Calculated properties

Experimentally, Ni3Al (Pm-3m) has a C12 of 148 GPa (γ'), a C44 of 125 GPa (L1_2, single crystal, 298 K), an ordered moment of 0.075 μB (cubic Cu3Au type (L1_2), for Ni, magnetisation) and a Poisson's ratio of 0.308 (γ', polycrystalline average). Calculations on γ′-trinickel aluminide [Pm-3m, #221] with PBE yield an elastic constant C12 of 149.7 GPa, an elastic constant C44 of 129.5 GPa, a largest spin moment on one atom of 0.257 μB, a Drude plasma energy (mean over directions) of 4.311 eV, a resistivity times mean free path, ρλ (mean over directions) of 9.925 10⁻¹⁶ Ω m² and a Poisson's ratio (Hill average) of 0.295.
With r2SCAN, we obtain for BaCaHfZrO6 [I-4] (+1% biaxial strain in the (100) plane, other dimensions held) (remark: doubtful) a hole mass (harmonic mean over directions) of 1.398 m_e.
With PBE, we obtain for HfN (hafnium mononitride) [P63/mmc, #194] (-3% (0001) biaxial strain) a lowest optical phonon at the zone centre (negative if imaginary) of 133.0 cm⁻¹.
Calculations on SnHfO4 [I41md] with SevenNet-0 (machine-learned potential) yield a volume of 12.7 Å³ per atom.
In the lab, unstrained Te (crystalline tellurium (helical chains), P3121) shows a highest zone-centre phonon of 144 cm⁻¹ (Raman spectroscopy). With optB88-vdW, we obtain for trigonal tellurium (under +1.5% shear between [1-100] and [0001]) (remark: without LO-TO splitting) a highest zone-center phonon frequency of 115 cm⁻¹.
With vdW-DF-C09, we obtain for CuGeSb2Te5 [P3m1, #156] (uniaxial strain ∥ [1-100]: -1%) a density of states within about 0.2 eV of the Fermi level of 0.450 states/eV per atom.
With LDA, we obtain for Pb2HfSnO6 [P4/mmm, #123] (remark: doubtful) a hole mass (harmonic mean over directions) of 0.471 m_e.
In experiments on Co (Fm-3m), the bulk modulus is 182 GPa (300 K). Calculations on Co (cobalt) [Fm-3m, #225] with PBEsol yield a bulk modulus of 240 GPa.
With CHGNet 0.3.0 (machine-learned potential), we obtain for ZrTi3N4 [Cmmm, #65] (uniaxial strain ∥ [100]: +3%) a volume of 10.4 Å³ per atom.
With PBEsol, we obtain for MgCdSn2O6 [R3, #146] (+1% (0001) biaxial strain) a hole mass (harmonic mean over directions) of 2.234 m_e, an energy relative to the unstrained cell of 2.295 meV/atom and a mean in-plane stress, positive in tension of 3.244 GPa.
Calculations on TaWMoS6 [P3m1, #156] (-1.5% (0001) biaxial strain) with r2SCAN+D3(BJ) yield a lattice constant a of 3.174 Å, a lattice constant c of 18.42 Å, a density of 6.748 g/cm³, a mean distance to the nearest neighbour of 2.412 Å, a shortest distance from W to its first shell of neighbours of 2.404 Å and a longest distance from W to its first shell of neighbours of 2.405 Å.
Calculations on Ti3InN4 [Pm-3m, #221] with PET-OMAD-S (machine-learned potential) yield a longitudinal speed of sound in a polycrystal of 8.216 km/s, a transverse speed of sound in a polycrystal of 4.624 km/s and an elastic Debye temperature of 706.4 K.
With PBEsol, we obtain for ScAlN2 [R-3m] a density of 4.263 g/cm³, a mean distance to the nearest neighbour of 2.120 Å, a lattice constant a of 3.022 Å, a lattice constant c of 29.53 Å and a mean distance from the Al site to its 6 nearest neighbours of 2.086 Å.
Calculations on cubic rubidium lead tribromide [Pm-3m, #221] (at p = 4 GPa) with SCAN yield a volume of 35.9 Å³ per atom.
Calculations on W3Mo5 [C2/m, #12] (under +4.5% shear between [001] and [010]) with PBEsol yield a mean distance to the nearest neighbour of 2.686 Å, a shortest distance from W to its first shell of neighbours of 2.687 Å and a longest distance from W to its first shell of neighbours of 2.755 Å.
Calculations on hcp Pd [P63/mmc] with PBEsol yield a density of states within about 0.2 eV of the Fermi level of 2.347 states/eV per atom and a mean Fermi velocity of 2.501 10⁵ m/s.
Calculations on Al8P3As5 [Pm, #6] with LDA yield a volume of 21.4 Å³ per atom.
With MACE-MPA-0 (machine-learned potential), we obtain for NaLaRu2O6 [Amm2, #38] a shear modulus (Hill average) of 57.02 GPa, a Young's modulus (Hill average) of 150.3 GPa, a Poisson's ratio (Hill average) of 0.318, a longitudinal speed of sound in a polycrystal of 5.804 km/s, a transverse speed of sound in a polycrystal of 3.000 km/s and an elastic Debye temperature of 436.1 K.
Calculations on Hf2CP [R-3m, #166] with PET-OMAD-S (machine-learned potential) yield a formation energy of -1.16 eV per atom.
With r2SCAN, we obtain for Li2ZrWO6 [R3] a formation energy of -2.81 eV per atom.
With PBE+D3(BJ), we obtain for SnBi2P2I2 [R3m, #160] a lattice constant a of 3.942 Å, a lattice constant c of 44.46 Å, a density of 7.097 g/cm³ and a mean distance to the nearest neighbour of 2.923 Å.
Calculations on C14 Laves phase TiFe2 [P63/mmc, #194] (uniaxial strain ∥ [0001]: +2.4%) with PBE (remark: doubtful) yield a net magnetic moment of 0.87 μB per atom.
Calculations on a 2D sheet of WSe2 (tungsten diselenide) (under an in-plane biaxial strain of +2%) with rSCAN yield an ionization potential of 5.48 eV.
Calculations on a sheet of VSnSe3S (+1.6% biaxial strain in its plane) with PBEsol yield a largest spin moment on one atom of 0.730 μB, an energy relative to the unstrained cell of 3.597 meV/atom and a mean in-plane stress, positive in tension of 0.934 N/m.
With MACE-MPA-0 (machine-learned potential), we obtain for MnPtP [P-62m, #189] a formation energy of -0.43 eV per atom.
With PBEsol, we obtain for Au2InScF6 [Fm-3m, #225] a formation energy of -1.91 eV per atom.
With PBEsol, we obtain for Sn3Pb3Si2 [Pmm2, #25] a density of states within about 0.2 eV of the Fermi level of 0.188 states/eV per atom.
With vdW-DF, we obtain for CdTaO3 [Pm-3m] (on the lattice of HgTaO3) a calculated band gap of 0.00 eV.
Calculations on ZnSiO3 (zinc metasilicate) [Ibam, #72] (input structure in space group C2/c) with HSE06@PBE yield a calculated band gap of 5.44 eV.
With PBEsol, we obtain for BAlAsSb [Pmm2, #25] a lowest optical phonon at the zone centre (negative if imaginary) of 63.83 cm⁻¹.
With PET-OMat-S (machine-learned potential), we obtain for Hf3ZrN4 [I4/mmm, #139] (+1.2% (110) biaxial strain) an energy relative to the unstrained cell of 4.632 meV/atom and a mean in-plane stress, positive in tension of 5.208 GPa.
Calculations on L10 PtPd (-1% (001) biaxial strain) with MACE-MPA-0 (machine-learned potential) yield a volume of 15.3 Å³ per atom.